- As2OS2 (space group #129): r2SCAN+rVV10 V/N 16.7 Å³ per atom
- Hf7TiSn8F48 (space group Fm-3m): r2SCAN0 V/N 21.0 Å³ per atom
- BaSr2Ca2F10 (space group I4/mmm): DFT (r2SCAN) V/N 15.7 Å³ per atom
- CaZn7O8 (space group #156): r2SCAN+rVV10 V/N 12.3 Å³ per atom
- Sr6Ca7 (space group #166): DFT (r2SCAN) V/N 50.6 Å³ per atom
- AgIn7Nb8F48 (space group #148): DFT (r2SCAN) V/N 18.8 Å³ per atom
- TiIn31P32 (space group #215): DFT (r2SCAN) V/N 25.7 Å³ per atom
- BaMg2 (space group #194): DFT (r2SCAN) V/N 33.8 Å³ per atom; vs experiment: volume 34.16 Å³/atom (diffraction)